Calculated properties

TiMoCoAl5 (P4/mmm) | PBE (remark: without LO-TO splitting) | highest Γ-point phonon frequency: 376 cm-1
CdMg₂Se₅Zn₂ (Imm2) | r2SCAN | ΔEf: -1.07 eV per atom
rutile O₂Sn (P4₂/mnm) | PBE0 | theoretical direct gap Eg,dir: 3.084 eV [measured: band gap = 3.5 eV (rutile)]
S₃SeZn₄ (P3m1), ε_[11-20] = +2%, uniaxial | PBEsol | mean transverse strain ε_trans: -0.603 %
S₄SnZr, 2D slab, +0.5% in-plane biaxial strain | HSE06@PBE | ionization potential: 7.24 eV
BrN₂ScV₂ (P-6m2) | r2SCAN+rVV10 | ΔEf: -1.14 eV per atom
FeHfO₆Sr₂ (Fm-3m), (001) biaxial strain, ε = +1.6% | LDA | density of states within about 0.2 eV of the Fermi energy: 0.402 states/eV per atom | spin polarization near the Fermi level: -98.99 % | largest on-site spin moment: 1.588 μB
fluorite-type AuIn₂ | PBE | C44: 17.13 GPa | νH: 0.361 | aggregate compressional wave velocity VP: 2.847 km s⁻¹ | transverse sound velocity vt of the polycrystalline aggregate: 1.327 km s⁻¹ | Debye temperature from elastic wave velocities: 152.3 K [measured: Debye temperature = 187 K (CaF2 type, calorimetric, from 1.4-4.2 K heat capacity, low-temperature calorimetry)]
Mo₂S₃Se (P3m1), (0001) biaxial strain, ε = +3% | PBE+D3(BJ) (remark: doubtful: the gap is so narrow that the bands may be inverted) | orientationally averaged effective hole mass (harmonic average): 0.637 m_e
CuPt-ordered GaInP₂, (0001) biaxial strain, ε = +1.5% | MACE-MPA-0+D3(BJ) (machine-learned potential) | strain energy per atom: 4.597 meV/atom | avg. in-plane stress (+ = tension): 2.078 GPa
Ba3TaPb2O9 (P4/mmm) | SevenNet-l3i5 (machine-learned potential) | bulk elastic modulus: 106 GPa
P₂SSeTh₂ (P2₁/m), at 3 gigapascals | r2SCAN | density of states within about 0.4 eV of the Fermi energy: 0.234 states/eV per atom
Ba₂MoO₆Ti (Fm-3m) | optB88-vdW | ΔEf: -3.28 eV per atom
HfW2N3 (P-3m1) | MACE-MPA-0 (machine-learned potential) (remark: doubtful: it relaxed to a cell whose proportions differ from the given one's by over 8%) | minimum optical phonon frequency ω_min at the Γ point (imaginary modes negative): 58.83 cm-1
Ga5Al3P4As4 (Cm) | PBEsol | ΔEf: -0.41 eV per atom
IrRu₃Si₄ (Pm) | LDA (remark: doubtful: it includes the strain energy of another functional's geometry) | ΔEf: -0.62 eV per atom
TiNbAlC (P-6m2) | rev-vdW-DF2 | theoretical band gap Eg: 0.00 eV
InGaSbCl (P3m1), at 3 GPa | rev-vdW-DF2 | density of states within about 0.2 eV of the Fermi energy: 0.352 states/eV per atom
hcp Co | MEAM (force field) | shear modulus (VRH average): 84.38 GPa | E_VRH: 221.3 GPa | C11: 323.0 GPa | C12: 140.4 GPa | C13: 122.8 GPa | C33: 339.3 GPa [measured: shear modulus = 76.3 GPa, Young's modulus = 210 GPa (298 K), C11 = 307 GPa (hcp, 298 K), C12 = 165 GPa (single crystal, 298 K), C13 = 103 GPa (single crystal, 298 K), C33 = 358.1 GPa (hcp, single crystal, 298 K, adiabatic)]
brookite (O₂Ti) | PBE | mean atomic volume: 11.0 A^3/atom [measured: volume = 10.72 Å³/atom (diffraction)]
Ti2N2O (Cc) | PBE | conduction-band effective mass: 1.36 m_e
InLiSb₂Sn (P-4m2) | WC | mean atomic volume: 32.8 A^3/atom
A-type La₂O₃, (10-10) biaxial strain, ε = -0.75% | PBEsol (remark: without LO-TO splitting) | highest Γ-point phonon frequency: 442 cm-1 [measured: unstrained La2O3 (P-3m1): highest zone-centre phonon = 408 cm⁻¹ (single crystal, Raman spectroscopy)]
HgPbSSe (R3m) | PBEsol | ΔEf: -0.31 eV per atom